First-principles data

Ca2Br3Cl [Pm], uniaxial strain ε = +2.4% along [001] by DFT (r2SCAN) => cell length a 6.415 angstrom, lattice parameter b 4.276 angstrom, lattice constant c 6.990 angstrom, mass per unit volume 3.079 g/cm³, average nearest-neighbor distance ⟨dNN⟩ 2.831 angstrom, shortest Cl–X distance (X in the first shell) 2.764 angstrom
24R-SiC, (0001) biaxial strain, ε = -1% by DFT (PBEsol) => cell length a 3.050 angstrom, lattice constant c 60.58 angstrom, mass per unit volume 3.274 g/cm³, average nearest-neighbor distance ⟨dNN⟩ 1.873 angstrom, shortest Si–X distance (X in the first shell) 1.872 angstrom, distance from silicon to the furthest atom in its first coordination sphere 1.891 angstrom [expt.: unstrained SiC (21R, R3m): a = 3.08, c = 52.89 Å; unstrained SiC (4H, P63mc): density = 3.2 g/cm³]
FePtPdNi [Pmmm] by DFT (PBEsol) => cell length a 3.620 angstrom, lattice parameter b 3.787 angstrom, lattice constant c 3.807 angstrom, mass per unit volume 13.24 g/cm³, average nearest-neighbor distance ⟨dNN⟩ 2.619 angstrom, shortest Fe–X distance (X in the first shell) 2.619 angstrom
delta-H3AlO3, (001) biaxial strain, ε = -1% by DFT (PBE) => cell length a 5.065 angstrom, lattice parameter b 5.105 angstrom, lattice constant c 7.305 angstrom, mass per unit volume 2.743 g/cm³, average nearest-neighbor distance ⟨dNN⟩ 1.126 angstrom, shortest H–X distance (X in the first shell) 0.987 angstrom [expt.: H3AlO3 (P212121): a = 5.063 Å (neutron diffraction, on the paper's own axes); unstrained H3AlO3 (gibbsite (α), monoclinic, P21/c): density = 2.441 g/cm³]
TaNbAl6 [C2/m] by DFT (r2SCAN) => cell length a 14.32 angstrom, lattice parameter b 3.833 angstrom, lattice constant c 9.355 angstrom, mass per unit volume 5.774 g/cm³, average nearest-neighbor distance ⟨dNN⟩ 2.708 angstrom, interaxial angle β in the conventional cell 102.4 °
Pt10In2CSe [Pmmm] by DFT (PBE) => cell length a 4.136 angstrom, lattice parameter b 7.082 angstrom, lattice constant c 7.722 angstrom, mass per unit volume 16.68 g/cm³, average nearest-neighbor distance ⟨dNN⟩ 2.516 angstrom
Al3B5N8 [C2] by DFT (PBE) => cell length a 11.45 angstrom, lattice parameter b 4.664 angstrom, lattice constant c 5.467 angstrom, mass per unit volume 2.863 g/cm³, average nearest-neighbor distance ⟨dNN⟩ 1.539 angstrom, interaxial angle β in the conventional cell 100.9 °
Mg7La [P4/mmm] by DFT (PBEsol) => cell length a 4.969 angstrom, lattice constant c 7.967 angstrom, mass per unit volume 2.608 g/cm³, average nearest-neighbor distance ⟨dNN⟩ 3.139 angstrom, shortest La–X distance (X in the first shell) 3.282 angstrom, distance from lanthanum to the furthest atom in its first coordination sphere 3.514 angstrom
YFe5 [P6/mmm], (0001) biaxial strain, ε = -1% by DFT (PBEsol) => cell length a 4.848 angstrom, lattice constant c 3.903 angstrom, mass per unit volume 7.694 g/cm³, average nearest-neighbor distance ⟨dNN⟩ 2.468 angstrom, shortest Fe–X distance (X in the first shell) 2.402 angstrom, distance from iron to the furthest atom in its first coordination sphere 2.424 angstrom [expt.: unstrained YFe5 (P6/mmm): a = 4.87, c = 4.06 Å (diffraction)]
Co3Ni3Cd2C2 [P4mm] by DFT (PBE) => cell length a 3.848 angstrom, lattice constant c 7.693 angstrom, mass per unit volume 8.773 g/cm³, average nearest-neighbor distance ⟨dNN⟩ 2.072 angstrom, shortest Ni–X distance (X in the first shell) 1.920 angstrom, distance from nickel to the furthest atom in its first coordination sphere 1.947 angstrom
Hf3ZrO8 [P-4m2], (110) biaxial strain, ε = +0.8% by DFT (LDA) => cell length a 3.544 angstrom, lattice constant c 10.25 angstrom, mass per unit volume 9.732 g/cm³, average nearest-neighbor distance ⟨dNN⟩ 2.056 angstrom, shortest Hf–X distance (X in the first shell) 2.053 angstrom, distance from hafnium to the furthest atom in its first coordination sphere 2.332 angstrom
Ga7Te10 [R32] by DFT (r2SCAN) => cell length a 14.58 angstrom, lattice constant c 18.03 angstrom, mass per unit volume 5.295 g/cm³, average nearest-neighbor distance ⟨dNN⟩ 2.606 angstrom, shortest Te–X distance (X in the first shell) 2.562 angstrom, distance from tellurium to the furthest atom in its first coordination sphere 2.686 angstrom [expt.: a = 14.323, c = 17.855 Å (diffraction)]
CoNi4Si10 [C2/m] by DFT (PBE) => cell length a 12.69 angstrom, lattice parameter b 3.833 angstrom, lattice constant c 9.382 angstrom, mass per unit volume 4.809 g/cm³, average nearest-neighbor distance ⟨dNN⟩ 2.330 angstrom, interaxial angle β in the conventional cell 119.6 °
YIn4N5 [I4/m], (001) biaxial strain, ε = +1.5% by DFT (r2SCAN) => cell length a 7.515 angstrom, lattice constant c 4.715 angstrom, mass per unit volume 7.710 g/cm³, average nearest-neighbor distance ⟨dNN⟩ 2.311 angstrom, shortest In–X distance (X in the first shell) 2.300 angstrom, distance from indium to the furthest atom in its first coordination sphere 2.398 angstrom
L12 Pd3Fe [Pm-3m] by DFT (PBE) => cell length a 3.888 angstrom, mass per unit volume 10.60 g/cm³, average nearest-neighbor distance ⟨dNN⟩ 2.749 angstrom [expt.: a = 3.851 Å (cP4, L1_2 type)]
LaTiO2S [P4/mmm], at 6 GPa by DFT (PBE) => cell length a 3.959 angstrom, lattice constant c 4.691 angstrom, mass per unit volume 5.665 g/cm³, average nearest-neighbor distance ⟨dNN⟩ 2.217 angstrom, shortest La–X distance (X in the first shell) 2.799 angstrom, distance from lanthanum to the furthest atom in its first coordination sphere 3.069 angstrom
InAlO3 [R32] by DFT (PBE) => cell length a 5.238 angstrom, lattice constant c 13.77 angstrom, mass per unit volume 5.778 g/cm³, average nearest-neighbor distance ⟨dNN⟩ 1.993 angstrom, shortest Al–X distance (X in the first shell) 1.945 angstrom, distance from aluminum to the furthest atom in its first coordination sphere 2.007 angstrom
CoFe [R-3m], uniaxial strain ε = +1.5% along [0001] by DFT (PBEsol) => cell length a 2.478 angstrom, lattice constant c 12.26 angstrom, mass per unit volume 8.770 g/cm³, average nearest-neighbor distance ⟨dNN⟩ 2.478 angstrom, shortest Co–X distance (X in the first shell) 2.478 angstrom, distance from cobalt to the furthest atom in its first coordination sphere 2.495 angstrom [expt.: unstrained CoFe (phase not stated): density = 8.3 g/cm³ (Permendur, nominal 50% Co)]
Y6Co2In [Immm] by DFT (PBE) => cell length a 9.470 angstrom, lattice parameter b 9.652 angstrom, lattice constant c 10.03 angstrom
TiCoGe [P-62m] by DFT (PBEsol) => cell length a 6.087 angstrom, lattice constant c 3.720 angstrom, mass per unit volume 7.487 g/cm³, average nearest-neighbor distance ⟨dNN⟩ 2.438 angstrom, shortest Ti–X distance (X in the first shell) 2.592 angstrom, distance from titanium to the furthest atom in its first coordination sphere 3.127 angstrom [expt.: a = 6.222, c = 3.728 Å (Fe2P type)]
CaHfNi4Si4 [C2/m], uniaxial strain ε = -1% along [100] by DFT (PBEsol) => cell length a 10.14 angstrom, lattice parameter b 3.847 angstrom, lattice constant c 7.695 angstrom, mass per unit volume 6.744 g/cm³, average nearest-neighbor distance ⟨dNN⟩ 2.376 angstrom, shortest Ni–X distance (X in the first shell) 2.221 angstrom
Cd2VAsO7 [Cm] by DFT (LDA) => cell length a 6.856 angstrom, lattice parameter b 8.934 angstrom, lattice constant c 4.934 angstrom, mass per unit volume 5.200 g/cm³, average nearest-neighbor distance ⟨dNN⟩ 1.791 angstrom
Sn2S2SeTe [P3m1], (0001) biaxial strain, ε = +1.5% by PBE+D3(BJ) => cell length a 3.850 angstrom, lattice constant c 12.02 angstrom, mass per unit volume 5.472 g/cm³, average nearest-neighbor distance ⟨dNN⟩ 2.719 angstrom, shortest Te–X distance (X in the first shell) 2.928 angstrom, distance from tellurium to the furthest atom in its first coordination sphere 2.928 angstrom
Nb4BPTe2 [P-3m1] by DFT (PBE) => cell length a 3.608 angstrom, lattice constant c 12.86 angstrom, mass per unit volume 7.660 g/cm³, average nearest-neighbor distance ⟨dNN⟩ 2.514 angstrom, shortest P–X distance (X in the first shell) 2.425 angstrom, distance from phosphorus to the furthest atom in its first coordination sphere 2.425 angstrom